[SevenNet-l3i5 (machine-learned potential)] HgCuAl2O4 (space group #187): atomic volume = 11.6 Å^3/atom
[r2SCAN] Zr7Nb2 (space group #187), in the unit cell of Ti7Nb2: average DOS within approximately ±0.2 eV of the Fermi level = 1.007 states/eV per atom
[PBEsol] SnSi3 (space group #115): lowest ω_opt(Γ) (< 0 if imaginary) = 91.97 cm⁻¹
[PW91] PdNi2 (space group #15), biaxially strained by +1.6% in the (010) plane: average DOS within approximately ±0.2 eV of the Fermi level = 1.655 states/eV per atom, spin polarization ratio near the Fermi energy = -78.98 %, largest atomic spin magnetic moment = 0.709 μB
[GFN1-xTB (tight binding)] 24R-silicon carbide (space group #160), 16 GPa: harmonic mean of the directional hole effective masses = 0.909 m_0 [lab value: SiC (6H, P63mc) at ambient pressure: hole mass 1 m_e (single overall value)]
[PBE] Sr2GaTaN4 (space group #99) (remark: doubtful: it includes the strain energy of another functional's geometry): ΔEf = -1.08 eV atom⁻¹
[r2SCAN] GeSiC2 (space group P-6m2): calculated smallest direct gap = 1.904 eV
[PBE+D3] In2Ga2SeTe3 (space group #25), 1.5 GPa: calculated band gap = 0.00 eV
[vdW-DF-C09] SnGeS2 (space group #1): calculated band gap = 0.67 eV
[PBEsol] WMoS4, nanosheet: harmonic mean of the directional hole effective masses = 0.489 m_0
[CHGNet 0.3.0 (machine-learned potential)] Sr2Mn2O5 (space group #55) (remark: not the ground state): atomic volume = 13.3 Å^3/atom [lab value: volume 12.58 Å³/atom (diffraction)]
[PBEsol] AuGa3 (space group #225): average DOS within approximately ±0.2 eV of the Fermi level = 0.318 states/eV per atom, Fermi-surface average of vF = 11.09 10⁵ m/s, relative energy vs. the Amm2 polymorph = 26.29 meV/atom
[r2SCAN+D3(BJ)] Ge2SiC (space group #187), 1.5 GPa: atomic volume = 20.2 Å^3/atom
[HSE06] SnSiC2 (space group #115): calculated band gap = 1.90 eV
[LDA] SnSb2Se2Te2 (space group #166), (0001) biaxial strain, ε∥ = +1.6%, ε⊥ = 0: average DOS within approximately ±0.2 eV of the Fermi level = 0.270 states/eV per atom, ΔE vs. the undeformed cell = 5.316 meV/atom, average in-plane stress (σxx + σyy)/2 (tensile > 0) = 1.890 GPa
[PBEsol+U] Co2WMoO8 (space group #3), -3.6% axial strain in the [100] direction: largest atomic spin magnetic moment = 2.683 μB
[PBEsol] L12 Mg3In (space group Pm-3m): bulk modulus B0 = 43 GPa
[PBEsol] V2MoO8, nanosheet, uniaxial strain of -0.5% parallel to the shortest primitive vector: harmonic mean of the directional hole effective masses = 7.690 m_0
[PBE] tetragonal hafnium oxide, -1% axial strain in the [001] direction: atomic volume = 11.2 Å^3/atom [lab value: unstrained HfO2 (P21/c): volume 11.53 Å³/atom (diffraction)]
[HSE06@PBE] CdI2-type hafnium disulfide, (0001) biaxial strain, ε∥ = +3%, ε⊥ = 0: calculated smallest direct gap = 2.819 eV
[r2SCAN] BaCaH4 (space group Pmn21): ΔEf = -0.60 eV atom⁻¹
[PBE] Ga6Se7 (space group P21/m): ΔEf = -0.43 eV atom⁻¹
[PBE] Pb2HfZrO6 (space group #225) (remark: doubtful: it includes the strain energy of another functional's geometry): ΔEf = -2.51 eV atom⁻¹
[r2SCAN] Mn6GaO8 (space group R-3m): magnetic moment = 1.73 μ_B/atom
[HSE06] ZrSi2O6 (space group #21), 12 GPa: calculated band gap = 5.95 eV
[r2SCAN] Ni6SbSe2 (space group #107), in the unit cell of Ni6SbTe2: average DOS within approximately ±0.2 eV of the Fermi level = 0.796 states/eV per atom
[PBE] delafossite AuAlO2 (space group #166): atomic volume = 11.5 Å^3/atom
[PBE+D3(BJ)] Al4TeSeS2 (space group #156), biaxially strained by +1% in the (0001) plane: lowest ω_opt(Γ) (< 0 if imaginary) = 25.47 cm⁻¹
[PBE] rutile germanium dioxide (space group #136) (remark: without LO-TO splitting): highest phonon wavenumber at q = 0 (without LO–TO splitting) = 787 cm⁻¹ [lab value: highest zone-centre phonon 870 cm⁻¹ (rutile, single crystal, B2g, Raman)]
[r2SCAN] Y2Sc5GaN8 (space group #123) (remark: without LO-TO splitting): highest phonon wavenumber at q = 0 (without LO–TO splitting) = 655 cm⁻¹
[MACE-MPA-0+D3(BJ) (machine-learned potential)] Lu2GaBiO6 (space group #187): atomic volume = 13.9 Å^3/atom
[PBE] TiYSc2O6 (space group #155): atomic volume = 12.5 Å^3/atom